DFT results

Al5 As2 P3(112̄0) (No. 160) (7.9 Å thick layer) was studied in HSE03, where its ionization potential equals 5.93 eV.
Within DFT (LDA), a neutral vacant N site (VN) in δ′-dititanium nitride (No. 141) (calculated in a cell of 30 atoms) is found to have a density of states N(E) averaged over approximately EF ± 0.4 eV of 0.617 states/eV per atom.
Within DFT-PBE, NiB (Cmcm) is found to have a density of states N(E) averaged over approximately EF ± 0.2 eV of 0.286 states/eV per atom and an average vF of 4.774 10⁵ m/s.
Cd1 Mg2 O4 Zn1(110) (No. 99) (6.6 Å thick layer) was studied in DFT-PBEsol, where its electron affinity χ equals 3.56 eV.
Within mBJ, substitutional Ge on the As site (GeAs) (site 1 of 2) in As2 Ga1 Li1 Na2 (No. 64) (substitution level 1/8) is found to have a cell spin magnetic moment of 1 μB and a maximum spin magnetic moment on a single atom of 0.299 μB.
Within DFT-PBE, MnP-type nickel monosilicide(001) (8.3 Å thick layer) (remark: doubtful: it includes the strain energy of another functional's geometry) is found to have a γ_surf of 1.92 J m-2.
A (010)-oriented surface of platinum digermanide (PtGe₂) (No. 58) (6.3 Å thick layer) was studied in rSCAN, where its E_vac − EF equals 4.78 eV.
Within PW91, a (100)-oriented surface of bismuth oxyselenide (Bi₂O₂Se) (No. 139) (3.9 Å thick layer) (remark: doubtful: it includes the strain energy of another functional's geometry) is found to have a γ_surf of 0.32 J m-2.
Within r2SCAN+rVV10, substitutional As on the Se site (AsSe) in antimony selenide iodide (SbSeI) (No. 62) (substitution level 1/8) (remark: doubtful: it includes the strain energy of another functional's geometry) is found to have a substitution energy E_sub of 1.55 eV.
tr3-calcium disilicide(112̄0) (3.8 Å thick layer) was studied in DFT-r2SCAN, where its average nearest-neighbor distance equals 2.475 Å, its slab thickness between the outermost nuclei equals 1.991 Å and its shortest interatomic distance equals 2.241 Å.
Within rev-vdW-DF2, a two-dimensional crystal of GST-124 (GeSb₂Te₄) (No. 160) (1-layer slab) is found to have a calculated VBM–CBM gap of 0.38 eV.
A two-dimensional crystal of diantimony tritelluride (Sb₂Te₃) (No. 166) (3-layer-thick film) was studied in PBE+D3(BJ), where its electron affinity χ equals 4.27 eV.
Within rVV10, substitutional As on the S site (AsS) in Cd2 S1 Se1 (No. 129) (substitution level 1/8) is found to have a substitution energy E_sub of 2.00 eV.
In4As2PSb (I-4) was studied in GFN1-xTB (tight binding), where its average volume per atom equals 29.1 Å³ per atom.
Ge2 Pb1 Si1(112̄0) (No. 156) (8.3 Å thick layer) was studied in DFT-PBEsol, where its average nearest-neighbor distance equals 2.469 Å, its slab thickness between the outermost nuclei equals 7.038 Å and its shortest interatomic distance equals 2.352 Å.
zirconium(III) chloride (ZrCl₃) (No. 193) was studied in PBE+D3(BJ), where its a equals 6.308 Å and its c lattice constant equals 5.997 Å. Measurements on it find a = 6.38 Å (β-TiCl3 type, X-ray diffraction).
A neutral vacant In site (VIn) (site 2 of 2) in In1 N2 Sc1 (No. 10) (24 atoms per supercell, pure elements as reference) was studied in DFT-r2SCAN, where its E_form equals 5.46 eV.
A neutral vacant Te site (VTe) in Be4 O7 Te1 (No. 216) (calculated in a cell of 48 atoms) was studied in DFT-PBEsol (remark: doubtful), where its cell spin magnetic moment equals 6.001 μB.
Substitutional B on the C site (BC) (site 2 of 6) in C6 Hf1 Si5 (No. 6) (substitution level 1/12) was studied in DFT-r2SCAN, where its calculated largest gap near EF equals 0.963 eV and its calculated E_gap (HOMO-LUMO) equals 0.000 eV.
Within vdW-DF-C09, Ga2 S1 Se1 (No. 164) (remark: doubtful: it includes the strain energy of another functional's geometry) is found to have a heat of formation of -0.68 eV/atom.
Within PET-OMat-S (machine-learned potential), a neutral B interstitial (Bᵢ) in yttrium platinum bismuth (YPtBi) (No. 216) (24 atoms per supercell, pure elements as reference) is found to have an E_form of 3.69 eV.
Mg1 O6 Sn2 Zn1 (No. 146) was studied in DFT-PBE, where its static relative permittivity equals 13.8.
Within DFT-PBEsol, Mo1 Ta1 W1 (No. 65) is found to have a calculated VBM–CBM gap of 0.00 eV.
Pb6 S7 Sn1 (No. 166) was studied in DFT-PBE, where its a equals 4.230 Å and its c lattice constant equals 72.53 Å.
Within DFT-PBE, substitutional F on the O site (FO) in rutile iridium(IV) oxide (substitution level 1/16) is found to have a density of states N(E) averaged over approximately EF ± 0.4 eV of 0.474 states/eV per atom.
Within DFT-PBE, 2H-gallium monophosphide is found to have an average volume per atom of 20.9 Å³ per atom. In the lab, GaP (F-43m) shows a volume of 20.24 Å³/atom (diffraction).
Within AM05, Cu1 Ru1 (No. 166) is found to have an average volume per atom of 12.5 Å³ per atom.
KNaPdH4 (I-4m2) was studied in HSEsol, where its calculated VBM–CBM gap equals 3.47 eV.
Al2 As4 Ga1 Sc1 (No. 139) was studied in DFT (LDA) (remark: doubtful), where its density of states N(E) averaged over approximately EF ± 0.4 eV equals 0.387 states/eV per atom.
Al3 Co1 Cu1 Ru1(010) (No. 38) (6.2 Å thick layer) was studied in DFT-PBEsol, where its net magnetization equals 0.02 μ_B/atom.
A sheet of α-PbO (P4/nmm) (1 layer) was studied in rev-vdW-DF2, where its average nearest-neighbor distance equals 2.336 Å, its thickness between the outermost atoms equals 2.424 Å and its a equals 3.995 Å.
A slab model of the (112̄0) surface of In2 P1 Sb1 (~9 Å thick ({110} of the parent cubic lattice)) was studied in DFT-PBEsol, where its a equals 7.562 Å, its lattice parameter b equals 7.602 Å, its average nearest-neighbor distance equals 2.600 Å and its thickness between the outermost atoms equals 7.680 Å.